DFT results

crystal	symmetry	theory	volume [Å³/atom]	expt.
LaIn2I5	Amm2	HSE06+D3	37.2	-
Si2N2IBr	Pc, monoclinic	r2SCAN+rVV10	20.1	-
Ru2AlSi2	P-3m1, trigonal	DFT (r2SCAN)	14.3	-
Li2RhSn	F-43m, cubic	DFT (PBEsol)	14.9	-
HgHCO3	C2/m, monoclinic	HSE06+D3	14.0	-
RaPH	P4/nmm, tetragonal	DFT (r2SCAN)	23.8	-
NaGa2	P4/nmm, tetragonal	DFT (r2SCAN)	21.5	-
RaSrAs2	P63/mmc, hexagonal	r2SCAN+rVV10	35.1	-
SrB2C6	Fmm2, orthorhombic	DFT (r2SCAN)	12.4	-
cubic Laves phase Au2Pb	-	DFT (r2SCAN)	21.7	volume 20.75 Å³/atom (diffraction)
Sc3CuC4	Immm, orthorhombic	DFT (PBE)	11.6	-
KPb2Se2Br	I4/mmm, tetragonal	optB86b-vdW	31.2	-
LiBeCl3	C2/m, monoclinic	r2SCAN+rVV10	19.1	-
La5LuF18	P1, triclinic	DFT (PBEsol)	13.0	-
Li4Sr3Ge4	Immm	r2SCAN+rVV10	22.9	-
Na2TiO3	C2/c	r2SCAN+rVV10	13.1	-